K2PdZn2Cl8 [C2/m, #12]
functional: PBEsol
computed minimum direct band gap: 1.776 eV

Nb2MoO8 [Cmm2, #35]
functional: MGGAC
computed minimum direct band gap: 2.255 eV

chalcopyrite-type zinc tin diphosphide, +3% (110) biaxial strain, out-of-plane dimension fixed
functional: r2SCAN
computed minimum direct band gap: 0.810 eV
measured: unstrained ZnSnP2 (I-42d): band gap = 1.66 eV (298 K, direct)

Pb2ScBiO6 [R-3, #148], [0001] axis strained by +1.5%, remaining dimensions unchanged
functional: PBEsol
computed minimum direct band gap: 1.309 eV

Zn2SSe [P3m1, #156]
functional: r2SCANh
computed minimum direct band gap: 2.726 eV

PbSnO3 [C2/m]
functional: r2SCAN+rVV10
computed minimum direct band gap: 2.546 eV
measured: PbSnO3 (Fd-3m): band gap = 2.8 eV (powder, UV-vis diffuse reflectance)

Tl2CaMn2Te4 [C2/m, #12]
functional: optB88-vdW
computed minimum direct band gap: 1.332 eV

C26H16O2 [P21/c, #14], under biaxial strain of +2% in the (010) plane
functional: B1WC
computed minimum direct band gap: 2.707 eV

C14H16Cl2N2O6 [P-1], at 4 GPa
functional: HSE06+D3(BJ)
computed minimum direct band gap: 2.382 eV

La4GeZrO10 [Amm2], on the lattice of La4HfZrO10
functional: HSE06
computed minimum direct band gap: 4.688 eV
median optical transition energy: 9.902 eV

87R-carborundum [R3m, #160], under uniaxial strain of -0.75% in the [1-100] direction
functional: r2SCAN+D3(BJ)
computed minimum direct band gap: 3.500 eV
measured: unstrained SiC (3C, F-43m): smallest direct gap = 6.0 eV (298 K)

CuScOTe [P4/nmm, #129]
functional: MN12-SX
computed minimum direct band gap: 2.027 eV

Au3NbS3Se [R3m, #160]
functional: HSE06
computed minimum direct band gap: 2.159 eV
hole conductivity effective mass (directional harmonic mean): 0.491 mₑ

CoCl3 [C2/m]
functional: r2SCAN+rVV10
remark: doubtful: two programs disagree under rev-vdW-DF2
computed minimum direct band gap: 1.685 eV

CuPt-ordered Ga2PAs
functional: GW (G₀W₀@PBE)
computed minimum direct band gap: 1.823 eV
measured: GaP0.5As0.5 (alloy, F-43m): smallest direct gap = 2.04 eV (polycrystal, 1e+17 carriers per cm³, 300 K, electroreflectance)

RbKNaSb [P-6m2, #187]
functional: HSE06
computed minimum direct band gap: 0.853 eV
arithmetic mean of the Voigt and Reuss shear moduli: 9.10 GPa
E_Hill: 22.50 GPa
structural energy difference relative to the P-3m1 form: 4.54 meV/atom
isotropic Poisson ratio (VRH): 0.236
polycrystalline longitudinal sound velocity: 3.064 km/s